Simulation summary

Compound, Space group, Case, Theory, Result, lab value
potassium silver chloride (KAgCl3), R-3c, (0001) plane strained biaxially by -0.8%, DFT-PBEsol, volume 24.7 Å³ per atom, -
Sc3Au2Cu intermetallic, P-3m1, -, HISS, volume 18.9 Å³ per atom, -
Ru3Pt5 intermetallic, Cmmm, -, DFT-PBEsol, formation energy 0.05 eV per atom, -
Ag2CdSSe3Zr, Amm2, -, DFT-HSE06, computed band-gap energy 1.53 eV, -
AlAsIn4Sb4, R3m, (0001) plane strained biaxially by -1.5%, r2SCANh, computed band-gap energy 0.18 eV, -
TiNi3 intermetallic, Pmmn, -, SevenNet-l3i5 (machine-learned potential), isotropic shear modulus μ (Hill approximation) 56.62 GPa; Hill-averaged Young's modulus 156.1 GPa; polycrystalline Poisson's ratio ν (Hill average) 0.378; vL (polycrystal) 6.032 km s⁻¹; transverse elastic wave velocity in the polycrystal 2.668 km s⁻¹; θD from elastic constants 395.0 K, -
chalcopyrite copper indium sulfide, I-42d, uniaxial strain ∥ [100]: +1%, DFT-PBEsol, volume 20.8 Å³ per atom, unstrained CuInS2 (I-42d): volume = 21.22 Å³/atom (diffraction)
As2CaGeO8, C2/m, -, DFT-r2SCAN, bulk modulus K 78 GPa, -